C3H8AgN5S3 (C2/c): theory against experiment

### Volume
| source | value | notes |
|---|---|---|
| r2SCAN+rVV10 | 11.78 Å³/atom | calculated |
| expt. | 12.08 Å³/atom | 100 K, diffraction |